Computed values

tetragonal PbTiO3 [P4mm] (+3% uniaxial strain along [110]) was studied in PBEsol0, where its theoretical band gap equals 3.67 eV. WIrO₄ [Cmmm, orthorhombic] was studied in PW91, where its volume equals 11.3 Å³ per atom. Within DFT-PBE, Ti₃W₄ [Fmmm, orthorhombic] is found to have a longest distance from Ti to its first shell of neighbours of 3.369 Å. Within DFT-PBE, Zn4TeSe3 [P-43m] is found to have a mean electron effective mass of 0.09 electron masses. Ge₇C [P3m1, trigonal] was studied in DFT-PBE (remark: doubtful: the k-mesh, or the interpolation on it, may be too coarse), where its density of states within about 0.2 eV of the Fermi level equals 0.087 states/eV per atom. Within DFT-r2SCAN, Au₂CuInBi [P3m1, trigonal] is found to have a theoretical band gap of 0.00 eV. AlSb [Pa3̄, cubic] was studied in AM05, where its lowest optical phonon at the zone centre (negative if imaginary) equals 52.99 cm⁻¹. Ta₂WC₃ [I4/mmm, tetragonal] was studied in optB88-vdW (remark: doubtful: it includes the strain energy of another functional's geometry), where its formation energy equals -0.39 eV per atom. Within DFT-PBE, TaNbO₅ [Pm, monoclinic] (uniaxial [001] strain of -3%) is found to have a lattice constant a of 3.894 Å, a lattice constant b of 3.871 Å, a lattice constant c of 6.636 Å, a density of 6.014 g/cm³, a mean distance to the nearest neighbour of 1.926 Å and a shortest distance from O to its first shell of neighbours of 1.869 Å. GeSi₁₃ [R3m, rhombohedral] (biaxially strained by +1% in the (0001) plane) was studied in DFT-PBE, where its volume equals 21.0 Å³ per atom. MgO₂ [R3̄m, rhombohedral] (sheared by +3.6% between the [11̄00] and [0001] axes) was studied in DFT (LDA), where its energy relative to the unstrained cell equals 2.250 meV/atom and its shear stress equals 2.066 GPa. MgFeO₃ [R3̄, rhombohedral] (biaxially strained by +1% in the (0001) plane) was studied in SevenNet-l3i5 (machine-learned potential), where its energy relative to the unstrained cell equals 1.452 meV/atom and its mean in-plane stress, positive in tension equals 2.262 GPa. Experiment gives unstrained LiZnP (zincblende, F-43m) a static permittivity of 9.6. Within DFT-PBEsol, LiZnP [F-43m] (+2% biaxial strain in the (001) plane, other dimensions held) is found to have a static dielectric constant of 16.5. Experimentally, unstrained BAs (zinc blende, F-43m) has a highest zone-centre phonon of 698 cm⁻¹ (single crystal, 294 K, Raman spectroscopy). zinc-blende BAs ((001) in-plane biaxial strain of -2.4%, no out-of-plane cell relaxation) was studied in DFT-PBE (remark: without LO-TO splitting), where its highest zone-center phonon frequency equals 713 cm⁻¹. Within DFT-r2SCAN, NbCoCu [Imma, orthorhombic] (uniaxial [001] strain of -2.4%) is found to have a net magnetic moment of 0.74 μB per atom. PbSi₅C₃Ge₃ [Cm, monoclinic] was studied in SevenNet-0 (machine-learned potential), where its shear modulus (Hill average) equals 25.89 GPa, its Young's modulus (Hill average) equals 70.88 GPa, its Poisson's ratio (Hill average) equals 0.369, its longitudinal speed of sound in a polycrystal equals 4.926 km/s, its transverse speed of sound in a polycrystal equals 2.244 km/s and its elastic Debye temperature equals 297.7 K. SnTe₂ [Fd3̄m, cubic] was studied in DFT-PBEsol, where its volume equals 30.4 Å³ per atom. GeSiCSn [Pmm2, orthorhombic] (pressurized to 16 GPa) was studied in DFT-r2SCAN, where its volume equals 15.9 Å³ per atom. Within HSE06@PBE, Ge2SiN4 [I-42d] (-0.75% biaxial strain in the (100) plane) is found to have a theoretical band gap of 4.19 eV. BiScO₃ [I4/mcm, tetragonal] was studied in DFT-HSE06, where its theoretical band gap equals 1.78 eV. In₂PSb [R3̄m, rhombohedral] was studied in MACE-MPA-0 (machine-learned potential), where its volume equals 25.0 Å³ per atom. Within PW91, Y₂TaNbO₈ [C2, monoclinic] (remark: doubtful: it includes the strain energy of another functional's geometry) is found to have a formation energy of -3.29 eV per atom. Within DFT-HSE06, Sr2SnTiO6 [Pmm2] is found to have a theoretical band gap of 3.72 eV. Within DFT-PBE, Sc₂YAlO₆ [R3, rhombohedral] is found to have a density of 4.258 g/cm³, a mean distance to the nearest neighbour of 2.016 Å, a lattice constant a of 5.342 Å, a lattice constant c of 14.29 Å and a mean distance from the Y site to its 6 nearest neighbours of 2.290 Å. Within DFT-PBEsol, YLuB4C4 [P4/m] is found to have a volume of 9.7 Å³ per atom. Within MACE-MPA-0 (machine-learned potential), LuRu5 [P6/mmm] is found to have a lowest optical phonon at the zone centre (negative if imaginary) of -57.99 cm⁻¹. BaSrHf₂O₆ [P4/mmm, tetragonal] (biaxially strained by +1.6% in the (110) plane) was studied in DFT-PBEsol, where its volume equals 14.3 Å³ per atom. NaLiB2O4 [I-4] (-1.2% uniaxial strain along [110]) was studied in DFT-PBE, where its theoretical smallest direct gap equals 6.759 eV. BaSr2MgGe2O8 [P-3m1] was studied in r2SCANh, where its theoretical smallest direct gap equals 5.321 eV. Within DFT (LDA), IrPt3Si4 [Pm] (remark: doubtful: it includes the strain energy of another functional's geometry) is found to have a formation energy of -0.75 eV per atom. MnFeGa₂F₁₀ [C2/m, monoclinic] (biaxially strained by +3% in the (001) plane) was studied in DFT (LDA) (remark: doubtful: the gap is so narrow that the bands may be crossed or inverted), where its theoretical band gap equals 0.04 eV. AsP₃ [Cm, monoclinic] was studied in optB88-vdW, where its lowest optical phonon at the zone centre (negative if imaginary) equals 104.1 cm⁻¹.